vdW-DF predicts that GaBaBO₃Cl₂ (P6₃/m) has a calculated band gap Eg of 4.50 eV.

r2SCAN0 gives ScCsTl₂F₆ (I4/m) a calculated band gap Eg of 6.33 eV.

LDA predicts that MgLaYO4 (I4mm) has a calculated band gap Eg of 2.60 eV.

optB88-vdW predicts that AuNaBr₂ (R3̄m) (under 2 GPa pressure) has a calculated band gap Eg of 0.90 eV.

GW (G₀W₀@PBE) gives ZrPCl (P3m1) ((0001) plane strained biaxially by -0.8%) a calculated band gap Eg of 2.28 eV.

PBEsol+U gives monoclinic V₂MnO₆ a calculated band gap Eg of 0.69 eV. In the lab, V2MnO6 (C2/m) shows a band gap of 1.31 eV (powder, diffuse reflectance).

GGA-PBEsol predicts that SnGe3S4 (Pm) (remark: doubtful: the gap is so narrow that the bands may be crossed or inverted) has a calculated band gap Eg of 0.05 eV. When Ge0.75Sn0.25S (Pnma) is measured, the band gap is 1.4 eV (nanostructure, diffuse reflectance).

LDA predicts that ScGe₂BiSe₅ (P3m1) ((0001) plane strained biaxially by +2%) has a calculated band gap Eg of 0.00 eV.

HSE06@PBE predicts that Al₄Ga₄NP₇ (Cm) (shear strain of +2.4% between the [001] and [010] directions) has a calculated band gap Eg of 0.92 eV.

GGA-PBEsol predicts that Hf2CoPt2Si4 (Imm2) (on the lattice of Hf2CoNi2Si4) has a calculated band gap Eg of 0.00 eV.

GGA-PBEsol predicts that NbW₂TiO₈ (Pmmm) has a calculated band gap Eg of 0.00 eV.

LDA predicts that chalcopyrite AlAgS₂ (lattice fixed to that of AgGaS₂) has a calculated band gap Eg of 1.73 eV. In experiments on unstrained AlAgS2 (I-42d), the band gap is 3.13 eV (single crystal, room-temperature gap).

GGA-PBEsol gives Sn3Si3C4Ge2 (Cm) (+1% biaxial strain in the (001) plane) a calculated band gap Eg of 0.00 eV.

LDA gives GaAlN2 (P3m1) (-1.5% uniaxial strain along [11-20]) a calculated band gap Eg of 3.01 eV.

PBE+D3(BJ) gives GaInSeTe (P3̄m1) (+2% (0001) biaxial strain, out-of-plane dimension fixed) a calculated band gap Eg of 0.00 eV.

LDA gives cubic TiSrO₃ (Pm3̄m) a calculated band gap Eg of 1.77 eV. When TiSrO3 (Pm-3m) is measured, the band gap is 3.1 eV (cubic perovskite).

HSEsol predicts that YScO3 (P3m1) has a calculated band gap Eg of 5.29 eV. Experiment gives YScO3 (amorphous) a band gap of 6.0 eV (film).

GGA-PBE gives ordered MoS₁.₇₅Se₀.₂₅ (R3m) a calculated band gap Eg of 0.00 eV.

GGA-PBE gives BiSbO4 (Cmmm) a calculated band gap Eg of 0.82 eV.

GGA-PBEsol gives ZrCuLi₂NaSe₄ (P4̄2m) a calculated band gap Eg of 1.98 eV.

LDA predicts that CrS₂ (Fd3̄m) has a calculated band gap Eg of 0.00 eV.

revPBE gives FeVB (P6̄2m) a calculated band gap Eg of 0.00 eV.

GGA-PBE predicts that TiSnPb₂O₆ (Pmm2) has a calculated band gap Eg of 1.90 eV.

WC predicts that NiFe₄ (Fmmm) has a calculated band gap Eg of 0.00 eV.